CaZnBiF (space group P4/nmm, #129), (100) face, 8.4 Å film / HSE06@PBE / calculated band-gap energy: 0.55 eV
Ge4Si3 (space group R3m), neutral Si vacancy (site 2 of 6), 42-atom cell, Ge-rich / PBEsol (remark: doubtful) / defect formation enthalpy ΔHf: 2.53 eV
SnGeSi2O8 (space group P1) / r²SCAN (remark: doubtful) / reciprocal of the direction-averaged inverse hole effective mass: 2.088 m₀
CoNiGeSi (space group Pmc2₁, #26), (010) face, 17.8 Å film / r²SCAN / WF: 4.31 eV
A15 Nb₃Pb / r²SCAN / lattice parameter along the a axis: 5.351 Å / D_calc: 10.53 g cm⁻³ / mean nearest-neighbour (NN) spacing: 2.754 Å / Pb–neighbour distance averaged over the 12 closest atoms: 2.991 Å [measured: a = 5.333 Å (diffraction)]
Mg₄ZnO₅ (space group I4/m, #87), (110) face, 18.9 Å film / PBEsol / ionization potential (IP): 4.77 eV
La₂CrAlO₆ (space group R-3, #148) / WC / maximum atom-resolved spin moment: 2.683 μB
CdGeBrCl₅, ultrathin sheet / optB88-vdW (remark: doubtful) / reciprocal of the direction-averaged inverse hole effective mass: 2.904 m₀
GaS, Sb-on-S substitution in a sheet, 1 in 18 / PBE / lattice parameter along the a axis: 3.692 Å / vertical distance between the top and bottom atoms: 5.035 Å / mean distance between the dopant and its 3 nearest neighbours: 2.587 Å / relative change in area per atom: 2.577 %
L11 NiCu, (10-10) face, 5.0 Å film / PBEsol / near-Fermi-level density of states (DOS, window half-width ≈ 0.2 eV): 1.119 states/eV per atom / spin polarization ratio near the Fermi energy: -60.35 % / maximum atom-resolved spin moment: 0.601 μB
Ag₃In (space group C2/m, #12), (100) face, 15.1 Å film / r²SCAN / near-Fermi-level density of states (DOS, window half-width ≈ 0.2 eV): 0.285 states/eV per atom
RhO2 (space group P42/mnm), (100) surface, 11.2 Å film / PBE (remark: doubtful: it includes the strain energy of another functional's geometry) / specific surface energy: 1.48 J/m2
TiNiGe₂ (space group Pmn2₁, #31), (100) face, 5.8 Å film / r²SCAN / mean nearest-neighbour (NN) spacing: 2.480 Å / slab thickness d between the centres of the outermost atoms: 4.301 Å / minimum distance between any two atoms: 2.353 Å
HfPtS₄ (space group P2/m, #10), ultrathin sheet, 2 layers / PBE0@PBE / ionization potential (IP): 6.92 eV
NbAl₂Ga (space group I-4m2, #119) / WC (remark: doubtful: it includes the strain energy of another functional's geometry) / ΔE_mix vs. I4/mmm NbGa₃ and I4/mmm NbAl₃: -6.010 meV/atom
PdGa₅ (space group I4/mcm, #140) / WC (remark: doubtful) / near-Fermi-level density of states (DOS, window half-width ≈ 0.4 eV): 0.247 states/eV per atom
TiSiC2 (space group P3m1), In substituting for Ti (site 2 of 3), 1 in 9 / PBE (remark: doubtful: it includes the strain energy of another functional's geometry) / energy of substitution: 3.41 eV
WP (space group P-6m2, #187), (11-20) face, 11.2 Å film / rVV10 / WF: 4.91 eV
α-WSi₂ / PBE / near-Fermi-level density of states (DOS, window half-width ≈ 0.2 eV): 0.083 states/eV per atom
Cd₂HgS₂Te (space group P3m1, #156), (11-20) face, 6.4 Å film / PW91 / CBM depth below vacuum: 4.28 eV
HfO2, (100) film, about 12 Å thick, with S for the outermost O / WC / ionization potential (IP): 6.56 eV
ZrTiSe₄ (space group P2/m, #10) / PBE+D2 (remark: doubtful: it includes the strain energy of another functional's geometry) / ΔHf: -1.19 eV atom⁻¹
MnP-type IrSi (space group Pnma, #62) / PBEsol / average volume per atom: 14.0 Å3/atom [measured: volume = 13.99 Å³/atom (diffraction)]
RuO2 (space group P42/mnm), (100) surface, 11.2 Å film / PBEsol / mean nearest-neighbour (NN) spacing: 1.918 Å / slab thickness d between the centres of the outermost atoms: 10.88 Å / minimum distance between any two atoms: 1.888 Å